Calculated properties

At the r2SCAN level, Cu3 Ni3 Sn2 (No. 6) shows a volume of 13 Å³/atom.
At the GFN1-xTB (tight binding) level, Al1 Ga5 P6 (No. 156) (uniaxial [11̄00] strain of +0.5%) shows an energy relative to the unstrained cell of 0.179 meV/atom and a uniaxial stress, positive in tension of 0.516 GPa.
At the r2SCAN level, Al4 P1 Sb3 (No. 65) shows a density of states within about 0.2 eV of the Fermi level of 0.458 states/eV per atom.
At the r2SCAN level, hafnium disulfide (HfS₂) (No. 136) shows a theoretical band gap of 0.6 eV. Experiment gives HfS2 (P-3m1) a band gap of 1.9 eV.
At the PBE level, Cd1 S5 Zn4 (No. 119) shows a formation energy of -0.8 eV/atom.
At the PBEsol level, wurtzite silicon carbide ((101̄0)-plane biaxial strain: +1.6%) shows a hole mass (harmonic mean over directions) of 0.656 m_e, an energy relative to the unstrained cell of 8.177 meV/atom and a mean in-plane stress, positive in tension of 8.390 GPa. In experiments on unstrained SiC (phase not stated), the hole mass is 1 m_e.
According to PBEsol, a 2D sheet of molybdenum disulfide (MoS₂) has an electron affinity of 4.2 eV.
At the r2SCAN level, rutile MgF2 (P42/mnm) (at 10 GPa) (remark: doubtful) shows a melting point of 1896 K. When MgF2 (P42/mnm) at ambient pressure is measured, the melting point is 1536 K (CRC Handbook value).